{"compound": "CoNi3Si8", "space_group": "#221", "system": "Sn_Si, sublattice concentration 1/16", "method": "PBEsol", "remark": "doubtful: it includes the strain energy of another functional's geometry", "ΔE_sub [eV]": 1.5}
{"compound": "GeSi5N8", "space_group": "#82", "system": "v_Si^0 (site 1 of 2), 28-atom supercell, elemental reference states", "method": "PBE+D3", "remark": "doubtful: it includes the strain energy of another functional's geometry", "E_f [eV]": 10.0}
{"compound": "wolframite-type ScTaO4", "space_group": "P2/c", "method": "LDA", "calculated minimum direct band gap [eV]": 4.076}
{"compound": "PdAu", "space_group": "#10", "method": "EAM (force field)", "V/N [Å³ per atom]": 16}
{"compound": "YScCl6", "space_group": "#146", "method": "GLLB-SC", "calculated minimum direct band gap [eV]": 6.921}
{"compound": "wurtzite cadmium(II) selenide", "space_group": "#186", "system": "(10-10) face, 11.2 Å thin film", "method": "PBE", "EA [eV]": 4.5, "lab value": "CdSe (hexagonal, P63mc): electron affinity 4.95 eV"}
{"compound": "IrNiSi2", "space_group": "Pmc21", "method": "PBE", "V/N [Å³ per atom]": 13}
{"compound": "ScVB2", "space_group": "#11", "system": "(010) face, 9.2 Å thin film", "method": "r²SCAN+rVV10", "mean density of states in a window of roughly ±0.2 eV centred on E_F [states/eV per atom]": 0.583}
{"compound": "ilmenite-type sodium metaniobate", "system": "(10-11) face, 4.4 Å thin film", "method": "PBE", "E_vac − E_VBM [eV]": 6.2}
{"compound": "hexagonal lanthanum trichloride", "system": "Li_i^0, 24-atom supercell", "method": "LDA", "calculated widest band gap in the vicinity of the Fermi level [eV]": 4.173, "calculated highest occupied to lowest unoccupied eigenvalue gap [eV]": 0.000, "lab value": "undoped LaCl3 (P63/m): band gap 7.0 eV"}
{"compound": "MgZnTe2", "space_group": "#156", "system": "(11-20) face, 4.4 Å thin film", "method": "WC", "EA [eV]": 2.8}
{"compound": "WTaS3Se", "space_group": "#156", "system": "S_W^0, 24-atom supercell, elemental reference states", "method": "PBE+D3(BJ)", "E_f [eV]": 5.3}
{"compound": "CoNiSi2", "space_group": "#4", "system": "(001) face, 8.9 Å thin film", "method": "PBEsol", "average nearest-neighbor distance [Å]": 2.291, "separation of the film's two opposite outermost atomic planes [Å]": 7.363, "shortest nearest-neighbor distance [Å]": 2.264}
{"compound": "B33 HfNi", "system": "(010) face, 14.6 Å thin film", "method": "PBEsol", "workfunction [eV]": 3.9}
{"compound": "ZrTiN2O", "space_group": "#9", "system": "(010) face, 8.1 Å thin film", "method": "PBEsol", "EA [eV]": 4.2}
{"compound": "molybdenum(IV) selenide", "system": "freestanding sheet", "method": "HSE06", "E_vac − E_VBM [eV]": 5.7}
{"compound": "InGaAlN3", "space_group": "#4", "system": "(001) face, 9.8 Å thin film", "method": "LDA", "E_vac − E_VBM [eV]": 6.3}
{"compound": "GaB3P4", "space_group": "#215", "method": "PBEsol", "remark": "doubtful: the gap is so narrow that the bands may be inverted", "average electron effective mass [mₑ]": 0.23}
{"compound": "Sb4Se3Te3", "space_group": "#8", "system": "freestanding sheet, N = 3 layers", "method": "HSE06@PBE", "remark": "doubtful", "E_vac − E_VBM [eV]": 4.6}
{"compound": "In6Al", "system": "(100) slab, about 12 Å thick, with cadmium in place of the outermost indium", "method": "PBE", "remark": "doubtful", "mean density of states in a window of roughly ±0.2 eV centred on E_F [states/eV per atom]": 0.423}
{"compound": "Al3P2As", "space_group": "#21", "method": "PBEsol", "unit-cell parameter a [Å]": 5.545, "unit-cell edge length b [Å]": 16.63, "lattice parameter c [Å]": 5.545}
{"compound": "fluorite-type PtSn2", "system": "(111) face, 7.6 Å thin film", "method": "PBEsol", "workfunction [eV]": 4.2}
{"compound": "NiZnAs2Te2", "space_group": "#31", "system": "(100) face, 8.7 Å thin film", "method": "PBE", "mean density of states in a window of roughly ±0.2 eV centred on E_F [states/eV per atom]": 0.243}
{"compound": "H2MnO2", "space_group": "#12", "system": "Ni_Mn, sublattice concentration 1/6", "method": "LAK", "calculated widest band gap in the vicinity of the Fermi level [eV]": 1.686, "calculated highest occupied to lowest unoccupied eigenvalue gap [eV]": 1.686}